With r2SCAN, we obtain for ordered K0.5Na0.5NbO3 [Imm2] a crystallographic density Dx of 4.48 g/cc, a decomposition energy (negative if stable) of 14 meV per atom and a cohesive energy per atom of 5.93 eV/atom. In experiments on K0.5Na0.5NbO3 (alloy, Amm2), the density is 4.46 g/cm³ (ceramic, hot pressed, 98.9% dense).
With r2SCAN, we obtain for Mn2Rh4PtAlB2 [P4/mbm] a largest atom-resolved magnetic moment of 4.05 μ_B, a μ0M of 0.00 T, an absolute spin polarisation at the Fermi level of 0.0 % and an energy gain of the FM state over the most stable alternative spin configuration of -54.4 meV per magnetic atom.
Calculations on CrVOF3 [P1] with r2SCAN+U yield a mean atomic volume of 11.9 Å3/atom.
With HSEsol, we obtain for AgBeSi3P5 [P1] a computed lowest direct bandgap of 1.96 eV and a crystallographic density Dx of 3.32 g/cc.
Calculations on cubic perovskite NaNbO3 (compare: structure) with PBE against the same structure yield an E_PBE − E_PBE(lower structure in the trial's report) of 26 meV per atom.
Calculations on SrFeScO4 [C2/m] with r2SCAN+U yield a largest atom-resolved magnetic moment of 3.88 μ_B, a μ0M of 0.00 T and an energy gain of the FM state over the most stable alternative spin configuration of -62 meV per magnetic atom.
Calculations on Ca4FeO5 [R-3m] (element: Fe) with PBEsol+U+V (U and V by linear response) yield a PBEsol+U+V max. site moment of 3.54 μ_B.
With PBE, we obtain for cotunnite-type SrCl2 a crystallographic density Dx of 3.28 g/cc, a decomposition energy (negative if stable) of 26 meV per atom and a cohesive energy per atom of 4.00 eV/atom. Experimentally, SrCl2 (Fm-3m) has a cohesive energy of 4.23 eV per atom (heats of formation). Experimentally, SrCl2 (fluorite, Fm-3m) has a density of 3.052 g/cm³ (300 K, X-ray density).
With PBE, we obtain for K2SnAs2S6 [P-3] a crystallographic density Dx of 3.03 g/cc, a decomposition energy (negative if stable) of -14 meV per atom and a cohesive energy per atom of 3.27 eV/atom. Experimentally, K2SnAs2S6 (phase not stated) has a density of 3.18 g/cm³ (calculated from X-ray cell).
Calculations on Tl5Te3 [I4/mcm] with r2SCAN yield a formation energy per atom of -0.35 eV/atom. Experimentally, Tl5Te3 (I4/mcm) has a formation enthalpy of -215 kJ/mol (experimental value quoted from earlier work).
With r2SCAN+U, we obtain for Li7CuFe2O10 [P-1] (remark: the magnetic order is undecided) a largest atom-resolved magnetic moment of 2.54 μ_B, a μ0M of 0.14 T and an energy gain of the FM state over the most stable alternative spin configuration of -3 meV per magnetic atom.
With r2SCAN+rVV10, we obtain for KLaPt2O6 [P312] a mean atomic volume of 17.3 Å3/atom.
With PBE, we obtain for LaCoZn2 [Cmcm] a formation energy per atom of -0.26 eV/atom.
Calculations on BaSiH2 [Pnma] with HSE06 yield a computed energy gap of 0.05 eV.
With the RPA on formation and cohesion (on PBEsol's orbitals), we obtain for gamma-NaAlO2 a ΔEf^RPA of -2.83 eV/atom and a RPA cohesive energy of 5.09 eV/atom. When NaAlO2 (Pna21) is measured, the formation enthalpy is -1136 kJ/mol, or -2.9434 eV/atom (298 K).
With r2SCAN+rVV10, we obtain for Sb2AsBr2 [C2/m] a mean atomic volume of 32.1 Å3/atom.
With r2SCAN+rVV10, we obtain for Na2NiF4 [Cmmm] (remark: the magnetic order is undecided) a largest atom-resolved magnetic moment of 1.70 μ_B, a μ0M of 0.25 T and an energy gain of the FM state over the most stable alternative spin configuration of 0.0 meV per magnetic atom.
Calculations on VCo2Pt2 [R-3m] with r2SCAN yield a crystallographic density Dx of 14.00 g/cc, a decomposition energy (negative if stable) of 214 meV per atom, a cohesive energy per atom of 5.25 eV/atom and a density of states at the Fermi level of 0.70 per eV per atom.
Calculations on Ca7Au3 [P63mc] with r2SCAN yield a formation energy per atom of -0.59 eV/atom.
With r2SCAN+U, we obtain for Ag3FeO4 [C2/m] a net magnetization of 0.00 μ_B/atom.
With HSE06, we obtain for ZnCP2 [I-42d] a computed energy gap of 1.53 eV.
Calculations on LiDyPb [F-43m] with r2SCAN yield a crystallographic density Dx of 8.67 g/cc and a density of states at the Fermi level of 0.13 per eV per atom.
With r2SCAN, we obtain for Rb2C2O4(CO3) [P21] a computed lowest direct bandgap of 3.31 eV.
With r2SCAN, we obtain for layered perovskite Sr2MoO4 [I4/mmm] a crystallographic density Dx of 5.61 g/cc, a decomposition energy (negative if stable) of -8 meV per atom, a cohesive energy per atom of 5.69 eV/atom and a density of states at the Fermi level of 0.14 per eV per atom.
With r2SCAN, we obtain for Rh2BiSb [P21/m] (spin polarisation off) a mean atomic volume of 20.1 Å3/atom.
With a learned potential, which relaxed it where DFT didn't, we obtain for VSiB [Cmcm] a volume V from ML-potential-only geometry optimization of 9.97 Å3/atom, a formation energy E_f from a purely MLIP-based relaxation of -0.530 eV/atom and a distance to the convex hull for the structure optimised solely with a machine-learnt potential of 47 meV per atom.
Calculations on cotunnite-type SrH2 [Pnma] (start: HSE06) with GW (G₀W₀@HSE06) yield a computed energy gap of 5.56 eV.
With r2SCAN, we obtain for HfPtAl [P63/mmc] a mean atomic volume of 17.0 Å3/atom.
Calculations on CsCuF5 [Immm] with r2SCAN yield a proportion of fluorine p states at the valence band edge of 70 %.
With r2SCAN, we obtain for BaCd2 [Imma] a crystallographic density Dx of 6.30 g/cc, a cohesive energy per atom of 1.77 eV/atom and a density of states at the Fermi level of 0.58 per eV per atom.
With r2SCAN, we obtain for LaPt2B2 [Fddd] a formation energy per atom of -0.71 eV/atom.
Calculations on CoF2 [Fm-3m] with HSE06 yield a computed lowest direct bandgap of 5.87 eV.